First-principles data

* ThMn2SiC [Cmcm]: r2SCAN meta-GGA root-mean-square Fermi velocity 1.72 10⁵ m/s, excess of the majority spin's squared plasma frequency over the minority's 0.0 eV²
* Ba2Sr2Ti3GeO12 [R-3m]: r2SCAN meta-GGA bulk modulus 158 GPa
* Mn3GeN [I4/mcm]: r2SCAN meta-GGA spin polarisation of the current -1 %, lowest plasma frequency of any direction 2.98 eV, highest plasma frequency of any direction 3.84 eV, resistivity times mean free path 18.1 10⁻¹⁶ Ω m², resistivity times mean free path, along the best axis 13.7 10⁻¹⁶ Ω m², resistivity times mean free path, along the worst axis 21.6 10⁻¹⁶ Ω m²
* Na2CuH4 [I4/mmm]: r2SCAN meta-GGA energy of formation -0.1 eV per atom
* Cs3BaSbTe [P3m1]: r2SCAN+rVV10 net moment 0.0 μB per atom
* layered LiTiO2 [R-3m], wavelength: 633, thickness: 10: PBEsol, from the optical spectrum plasma energy of the free electrons 4.41 eV
* Na3VO4 [P-43m]: HSE06 hybrid DFT calculated least direct gap 5.77 eV
* Tl2TeO6 [P321]: r2SCAN+rVV10 hole mass in the heaviest direction 2.88 mₑ, holes' distance to the next band at their edge 0.04 eV, electrons' least distance to the next band, among the states near their edge 3.51 eV, holes' least distance to the next band, among the states near their edge 0.00 eV, distance from the electrons' edge to the other spin's 0.00 eV, distance from the holes' edge to the other spin's 0.00 eV
* CsCo2As2 [I4/mmm]: r2SCAN meta-GGA density 6.20 g/cm³, energy above competing phases -34 meV/atom, cohesive energy 3.55 eV/atom, states at Fermi level 0.35 per eV per atom
* Li2BePCl [P4/nmm]: r2SCAN meta-GGA energy of formation -1.2 eV per atom
* TlCuSe [P4/nmm]: r2SCAN+rVV10 energy of formation -0.3 eV per atom [experimental value: formation enthalpy = -81.37 kJ/mol (298 K, EMF of cells with a Cu+ solid electrolyte)]
* Ni3S8 [R-3]: r2SCAN meta-GGA energy of formation -0.3 eV per atom
* LiTl2GaF6 [Fm-3m], element: Li: r2SCAN, harmonic lowest optical phonon at Γ (negative if imaginary) by r2SCAN 62 cm⁻¹, highest phonon at Γ without the LO shift by r2SCAN 496 cm⁻¹, lowest phonon among the waves that double the cell (negative if imaginary) by r2SCAN 17 cm⁻¹, top of the phonon spectrum by r2SCAN 496 cm⁻¹
* NaTaS2 [P63mc]: r2SCAN meta-GGA density 6.27 g/cm³, cohesive energy 5.09 eV/atom
* alpha-molybdenum trioxide: r2SCAN+D4 density 4.76 g/cm³, energy above competing phases 26 meV/atom [experimental value: density = 4.69 g/cm³ (orthorhombic)]
* Cs4(N3)3Br [Im-3]: DFT (PBEsol) volume 23 Å³ per atom